indium selenide (In$_6$Se$_7$) (P2$_1$/m); HSE06 hybrid DFT; calculated least direct gap: 0.31 eV [experimental value: smallest direct gap = 0.77 eV (300 K, microthermoreflectance)]
AlB$_2$GaO$_6$ (C2/c); HSE06 hybrid DFT; calculated least direct gap: 7.21 eV
bismuth gold oxide (Bi$_4$Au$_2$O$_9$) (P$\bar{4}$2$_1$c); HSE06 hybrid DFT; calculated least direct gap: 2.71 eV; calculated band gap with spin-orbit coupling: 2.27 eV; density: 9.67 g/cm³; energy above competing phases: -6 meV/atom
scandium indium oxide (Sc$_3$In$_5$O$_{12}$) (R$\bar{3}$); HSE06 hybrid DFT; calculated least direct gap: 3.84 eV
monoclinic neodymium orthoniobate; HSE06 hybrid DFT (remark: 4f levels left out); calculated least direct gap: 5.35 eV
TiO2 (P321); HSE06 hybrid DFT; calculated least direct gap: 4.12 eV; density: 4.36 g/cm³; energy above competing phases: 61 meV/atom [experimental value: TiO2 (anatase, I41/amd): smallest direct gap = 3.98 eV (experiment quoted from earlier work); TiO2 (rutile, P42/mnm): density = 4.25 g/cm³ (synthetic)]
CdSc2O4 (Fd-3m); r2SCAN meta-GGA; calculated least direct gap: 3.43 eV
SnGeSeS (R3m); HSE06 hybrid DFT; calculated least direct gap: 0.98 eV
potassium gallium antimonide (KGaSb$_4$) (Pnma); HSE06 hybrid DFT; calculated least direct gap: 0.76 eV
lanthanum copper oxide (LaCu$_7$O$_{12}$) (Im$\bar{3}$); r2SCAN+U; calculated least direct gap: 0.78 eV
CaSnN2 (R-3m); HSEsol; calculated least direct gap: 3.11 eV; density: 6.13 g/cm³; energy above competing phases: -89 meV/atom [experimental value: band gap = 2.3 eV (UV-vis diffuse reflectance)]
germanium monotelluride (Cmcm); r2SCAN meta-GGA; calculated least direct gap: 0.55 eV
Ba3LaAlTiO8 (Pc); HSE06 hybrid DFT; calculated least direct gap: 5.62 eV; calculated band gap with spin-orbit coupling: 5.51 eV
sodium rhenium oxide (Na$_4$ReO$_5$) (P$\bar{1}$); HSE06 hybrid DFT; calculated least direct gap: 1.61 eV
Na6BeO4 (P63mc); HSE06 hybrid DFT; calculated least direct gap: 3.65 eV
La4Bi2Mn2O4Te (I4/mmm); HSE06 hybrid DFT; calculated least direct gap: 1.27 eV; density: 7.21 g/cm³; energy above competing phases: 9 meV/atom